Computed values

C16H16 (space group P-4n2); r2SCAN+rVV10 shifted to the HSE06 gap; RI (long-wavelength limit) 1.83; electronic part of the relative permittivity (ε_el) 3.34; n at 589 nm 1.88; birefringence in the long-wavelength limit 0.218; optical anisotropy Δn (589 nm) 0.252; V-number 22
Li3InAs2 (space group Ibam); r2SCAN shifted to the HSE06 gap; RI (long-wavelength limit) 3.07; electronic part of the relative permittivity (ε_el) 9.42; n at 589 nm 3.94; birefringence in the long-wavelength limit 0.291; optical anisotropy Δn (589 nm) 0.776; energy at which direct absorption first reaches 1 per micrometre 1.75 eV
RbKAgF6 (space group Cm); r2SCAN shifted to the HSE06 gap; RI (long-wavelength limit) 1.77; electronic part of the relative permittivity (ε_el) 3.13; n at 589 nm 1.89; birefringence in the long-wavelength limit 0.146; optical anisotropy Δn (589 nm) 0.279; energy at which direct absorption first reaches 1 per micrometre 2.47 eV
RbCdRuCl6 (space group C2); r2SCAN+rVV10 shifted to the HSE06 gap; RI (long-wavelength limit) 1.81; electronic part of the relative permittivity (ε_el) 3.29; n at 589 nm 2.04; birefringence in the long-wavelength limit 0.071; optical anisotropy Δn (589 nm) 0.346; energy at which direct absorption first reaches 1 per micrometre 2.09 eV
Cs3Re2NCl10 (space group I4/mmm); r2SCAN+rVV10 shifted to the HSE06 gap; RI (long-wavelength limit) 1.95; electronic part of the relative permittivity (ε_el) 3.79; n at 589 nm 2.07; birefringence in the long-wavelength limit 0.189; optical anisotropy Δn (589 nm) 0.282; energy at which direct absorption first reaches 1 per micrometre 2.32 eV
C4H2KN3O (space group P2_1/c); r2SCAN+rVV10 shifted to the HSE06 gap; RI (long-wavelength limit) 1.69; electronic part of the relative permittivity (ε_el) 2.84; n at 589 nm 1.72; birefringence in the long-wavelength limit 0.349; optical anisotropy Δn (589 nm) 0.378; V-number 29
Na4RaSb2 (space group R-3m); r2SCAN+rVV10 shifted to the HSE06 gap; RI (long-wavelength limit) 2.87; electronic part of the relative permittivity (ε_el) 8.26; n at 589 nm 4.11; birefringence in the long-wavelength limit 0.064; optical anisotropy Δn (589 nm) 0.109; energy at which direct absorption first reaches 1 per micrometre 1.31 eV
Sr4ZrN4 (space group P-1); r2SCAN shifted to the HSE06 gap; RI (long-wavelength limit) 2.35; electronic part of the relative permittivity (ε_el) 5.55; n at 589 nm 2.57; birefringence in the long-wavelength limit 0.061; optical anisotropy Δn (589 nm) 0.117; energy at which direct absorption first reaches 1 per micrometre 2.49 eV
BaMnP2S8 (space group P-3); r2SCAN shifted to the HSE06 gap; RI (long-wavelength limit) 3.29; electronic part of the relative permittivity (ε_el) 10.9; n at 589 nm 2.86; birefringence in the long-wavelength limit 0.054; optical anisotropy Δn (589 nm) 0.053; energy at which direct absorption first reaches 1 per micrometre 0.91 eV
GdInBr6 (space group C2); r2SCAN+rVV10 shifted to the HSE06 gap; RI (long-wavelength limit) 1.95; electronic part of the relative permittivity (ε_el) 3.79; n at 589 nm 2.01; birefringence in the long-wavelength limit 0.032; optical anisotropy Δn (589 nm) 0.040; V-number 21
Li2MnUSe4 (space group P2/m); r2SCAN shifted to the HSE06 gap; RI (long-wavelength limit) 2.60; electronic part of the relative permittivity (ε_el) 6.78; n at 589 nm 3.12; birefringence in the long-wavelength limit 0.229; optical anisotropy Δn (589 nm) 0.659; energy at which direct absorption first reaches 1 per micrometre 2.00 eV
TiCoBi (space group F-43m); r2SCAN shifted to the HSE06 gap; RI (long-wavelength limit) 4.29; electronic part of the relative permittivity (ε_el) 18.4; n at 589 nm 6.69; energy at which direct absorption first reaches 1 per micrometre 2.17 eV; calculated absorption onset relative to the band gap 1.02 eV; energy at which direct absorption first reaches 10 per micrometre 2.18 eV
SrSnS2 (space group Cm); r2SCAN+rVV10 shifted to the HSE06 gap; RI (long-wavelength limit) 3.13; electronic part of the relative permittivity (ε_el) 9.78; n at 589 nm 3.61; birefringence in the long-wavelength limit 0.532; optical anisotropy Δn (589 nm) 0.556; energy at which direct absorption first reaches 1 per micrometre 0.89 eV
Rb2TlNiF6 (space group R-3); r2SCAN+U shifted to the HSE06 gap; RI (long-wavelength limit) 1.68; electronic part of the relative permittivity (ε_el) 2.81; n at 589 nm 1.88; birefringence in the long-wavelength limit 0.047; optical anisotropy Δn (589 nm) 0.217; energy at which direct absorption first reaches 1 per micrometre 2.31 eV
Rb2EuI4 (space group Pbam); r2SCAN+rVV10 shifted to the HSE06 gap; RI (long-wavelength limit) 1.72; electronic part of the relative permittivity (ε_el) 2.97; n at 589 nm 1.76; birefringence in the long-wavelength limit 0.012; optical anisotropy Δn (589 nm) 0.017; V-number 30
AgV2F11 (space group I4/mcm); r2SCAN shifted to the HSE06 gap; RI (long-wavelength limit) 1.84; electronic part of the relative permittivity (ε_el) 3.39; n at 589 nm 1.98; birefringence in the long-wavelength limit 0.038; optical anisotropy Δn (589 nm) 0.055; V-number 5.2
C10H16N8O3 (space group I4_1); r2SCAN+rVV10 shifted to the HSE06 gap; RI (long-wavelength limit) 1.74; electronic part of the relative permittivity (ε_el) 3.03; n at 589 nm 1.79; birefringence in the long-wavelength limit 0.226; optical anisotropy Δn (589 nm) 0.270; V-number 21
stibnite antimony trisulfide; r2SCAN+rVV10 shifted to the HSE06 gap; RI (long-wavelength limit) 3.37; electronic part of the relative permittivity (ε_el) 11.4; n at 589 nm 4.17; birefringence in the long-wavelength limit 0.553; optical anisotropy Δn (589 nm) 0.979; energy at which direct absorption first reaches 1 per micrometre 1.98 eV; vs measured: refractive index = 4.46 (stibnite, at 589.3 nm, 293 K), electronic permittivity = 7.2 (in the basal plane, 320 K, infrared reflectance), size of the birefringence = 0.37 (stibnite, single crystal, at 431 nm, difference of two measured principal indices)
n = 2 Ruddlesden–Popper Sr3Ti2O7; r2SCAN shifted to the HSE06 gap; RI (long-wavelength limit) 2.12; electronic part of the relative permittivity (ε_el) 4.48; n at 589 nm 2.19; birefringence in the long-wavelength limit 0.027; optical anisotropy Δn (589 nm) 0.029; V-number 22; vs measured: electronic permittivity = 4.7 (powder, infrared reflectivity fit)
KRuIrO6 (space group P312); r2SCAN shifted to the HSE06 gap; RI (long-wavelength limit) 2.86; electronic part of the relative permittivity (ε_el) 8.20; n at 589 nm 4.52; birefringence in the long-wavelength limit 1.042; optical anisotropy Δn (589 nm) 3.139; energy at which direct absorption first reaches 1 per micrometre 1.48 eV
Fr2NiP2 (space group Cmcm); r2SCAN+rVV10 shifted to the HSE06 gap; RI (long-wavelength limit) 2.62; electronic part of the relative permittivity (ε_el) 6.86; n at 589 nm 3.27; birefringence in the long-wavelength limit 0.317; optical anisotropy Δn (589 nm) 0.925; energy at which direct absorption first reaches 1 per micrometre 1.96 eV
(NH4)2CrCl5·H2O (space group Pnma); r2SCAN+U+rVV10 shifted to the HSE06 gap; RI (long-wavelength limit) 1.74; electronic part of the relative permittivity (ε_el) 3.03; n at 589 nm 1.77; birefringence in the long-wavelength limit 0.042; optical anisotropy Δn (589 nm) 0.046; V-number 32
Sr2V3O8 (space group C2/m); r2SCAN+U shifted to the HSE06 gap; RI (long-wavelength limit) 2.09; electronic part of the relative permittivity (ε_el) 4.39; n at 589 nm 2.18; birefringence in the long-wavelength limit 0.333; optical anisotropy Δn (589 nm) 0.405; V-number 13
C10H16Cu3N10Zn (space group P-1); r2SCAN+rVV10 shifted to the HSE06 gap; RI (long-wavelength limit) 1.70; electronic part of the relative permittivity (ε_el) 2.88; n at 589 nm 1.72; birefringence in the long-wavelength limit 0.076; optical anisotropy Δn (589 nm) 0.079; V-number 36